DFT results

Calculations on a neutral P vacancy in CdSnPAs (R3m) (28-atom cell) with PBEsol yield a density of states within about 0.4 eV of the Fermi level of 0.306 states/eV per atom. With PBEsol, we obtain for scandium indium aluminum nitride (ScInAlN3) (P3m1) a formation energy of -1.01 eV/atom. Calculations on a (11-20) slab of Sc2CS (P3m1) (5.7 Å thick layer) with r²SCAN yield an electron affinity of 2.29 eV. With r²SCAN, we obtain for the (010) surface of CdHgZnTe3 (Imm2) (4.5 Å film) a mean distance to the nearest neighbour of 2.678 Å, a distance between the film's outermost nuclei of 2.779 Å and a shortest distance between two atoms of 2.568 Å. Calculations on a neutral As vacancy in NiAs-type AlAs (P63/mmc) (72-atom cell) with revPBE+D3(BJ) (remark: doubtful) yield a density of states within about 0.4 eV of the Fermi level of 0.172 states/eV per atom. With PBE, we obtain for a (100) slab of lanthanum iron platinum silicide (LaFePtSi2) (I-4m2) (8.2 Å thick layer) (remark: doubtful) a mean distance to the nearest neighbour of 2.459 Å, a distance between the film's outermost nuclei of 6.554 Å and a shortest distance between two atoms of 2.275 Å. Calculations on a two-dimensional structure of TaInP2Br2 with PBEsol yield an electron affinity of 5.43 eV. When SnSe (Pnma) is measured, the band gap is 0.89 eV (orthorhombic (GeS-type, Pnma), single crystal, 300 K, optical absorption). Calculations on orthorhombic tin selenide (Pnma) with LAK yield a theoretical band gap of 1.00 eV. With PBEsol, we obtain for F_{O} (site 2 of 3) in TiSi3O8 (Immm) (1/24 substitution) a lattice constant a of 5.588 Å, a lattice constant b of 5.981 Å, a lattice constant c of 6.197 Å, a mean distance from the doped site to its 3 nearest neighbours of 1.994 Å and a change in volume per atom of 0.548 %. Calculations on copper indium gallium oxide (Cu2InGaO4) (P-3m1) with PBE+D3(BJ) yield a theoretical widest gap near the Fermi level of 0.344 eV and a theoretical gap between filled and empty levels of 0.344 eV. With PET-OMat-S (machine-learned potential), we obtain for a neutral As-on-P antisite (next to 4 Al) in InAl4P3As2 (R3m) (40-atom cell, from the pure elements) a formation energy of 0.24 eV. Calculations on a two-dimensional structure of tin diselenide (SnSe2) with PBE yield an electron affinity of 5.27 eV. Calculations on a (100) slab of yttrium nickel silicide (YNiSi3) (Cmmm) (5.8 Å thick layer) with PBE yield a density of states within about 0.2 eV of the Fermi level of 0.477 states/eV per atom. With PET-OMat-S+D3(BJ) (machine-learned potential), we obtain for a neutral C vacancy (site 2 of 3) in 6H-SiC (P63mc) (48-atom cell, C-rich) a formation energy of 3.66 eV. Calculations on GaAlNAs (P2221) with PBE yield a formation energy of -0.32 eV/atom. Calculations on C_{Si} in diamond cubic silicon (dopant: C, 6.25%) with PBE yield a lattice constant a of 5.339 Å, a mean distance from the doped site to its 4 nearest neighbours of 2.077 Å and a change in volume per atom of -6.958 %. When ZnS (phase not stated) is measured, the electron affinity is 3.8 eV. With PBEsol, we obtain for a (11-20) slab of wurtzite zinc sulfide (P6_3mc) (5.7 Å thick layer) an electron affinity of 3.41 eV. In experiments on bulk PbSe (halite, Fm-3m), the band gap is 0.26 eV (298 K). With LDA, we obtain for a (110) slab of rock salt lead selenide (Fm-3m) (17.6 Å thick layer) a theoretical band gap of 0.73 eV. Calculations on a (010) slab of AlInSc2YN5 (Imm2) (9.2 Å thick layer) with HSE06 yield an ionization energy of 4.40 eV. With PET-OMat-S (machine-learned potential), we obtain for B4N3P (Cm) a formation energy of -0.64 eV/atom. With PBE, we obtain for a film, in (111) orientation, of tantalum (Ta) (approx. thickness 10 Å, W instead of the outermost Ta) a work function of 4.24 eV. With PBE, we obtain for V_{Na}⁰ (site 3 of 4) in Na6Cl5Br (P2/m) (24-atom simulation cell) a theoretical widest gap near the Fermi level of 4.812 eV and a theoretical gap between filled and empty levels of 0.000 eV. Calculations on a (110) slab of B3 aluminum phosphide (9.7 Å thick layer) with WC yield an electron affinity of 4.59 eV. Calculations on a (11-20) slab of Pb3SSeTe (P3m1) (6.6 Å thick layer) with PBE yield an electron affinity of 3.93 eV.